formula & space group & system & method & result & measured \\
\hline
SrCsH3 & #221 & - & r2SCAN & elastic shear modulus 16 GPa; Young's modulus 37 GPa & - \\
NiFe2 & #63 & - & PBEsol+DMFT at 600 K with a fixed double counting, paramagnetic & charge gap of the paramagnetic DMFT solution 0.0 eV; largest DMFT instantaneous on-site magnetic moment (z component) 2.54 μB; largest persistent on-site moment along one axis in the paramagnetic DMFT solution 2.14 μB & - \\
TiLi2TeO6 & #34 & - & HSE06 & calculated energy gap 4.23 eV & band gap = 3.67 eV \\
SrSiN2 & #64 & - & r2SCAN & D_calc 4.35 g/cc; energy relative to competing phases -89 meV/atom; cohesion energy 5.40 eV atom⁻¹ & - \\
InAgSiSe4 & #82 & - & derived from DFT (r2SCAN) & r2SCAN mean-field band gap underlying one-shot GW 1.71 eV & - \\
Sr2EuSbO6 & P21/c & - & r2SCAN & calculated smallest direct gap 0.67 eV & - \\
NiNb & #166 & - & r2SCAN & elastic shear modulus 96 GPa; Young's modulus 249 GPa & NiNb (amorphous): Young's modulus = 132 GPa (298 K) \\
HfCo2B2 & I4/mmm & (114) surface, no spin & r2SCAN & surface energy σ 3.02 J/m^2 & - \\